Calculated properties

| formula | symmetry | theory | theoretical E_gap [eV] | expt. |
|---|---|---|---|---|
| LaZrTaO6 | P312 | PBE0 | 6.71 | - |
| ordered Cd₀.₅Zn₀.₅As₂ | F222, #22 | HSE06 | 1.14 | - |
| SnSi2N2 | Cmc21 | HSE06 | 2.00 | - |
| OsCoRe₃ | Amm2, #38 | HSE06 | 0.00 | - |
| LaY(BO3)2 | Pmn21 | HSE06 | 6.47 | - |
| ordered In₀.₂₅Ga₀.₇₅N | Cm, #8 | DD-r2SCANH with spin-orbit coupling | 2.50 | In0.25Ga0.75N (alloy, wurtzite, P63mc): band gap = 2.71 eV (film, spectroscopic ellipsometry) |
| CuTiO3 | Imm2 | r2SCAN+U | 0.90 | - |
| lithium peroxide | P4₂/mnm, #136 | r²SCAN | 3.85 | Li2O2 (P63/mmc): optical gap = 3.0 eV (powder, 295 K, UV/Vis diffuse reflectance) |
| GaSeCl | Pmn2₁, #31 | HSE06+D3 | 3.88 | - |
| Na₈LiC₃N₁₅ | Pm3̄m, #221 | HSE06 | 4.17 | - |
| CdCs₂SiSe₄ | C2/c, #15 | r2SCAN+rVV10 | 2.07 | - |
| molybdenum(VI) oxide | Cm, #8 | HSE06 | 2.87 | MoO3 (orthorhombic alpha-MoO3, Pnma): band gap = 3.2 eV |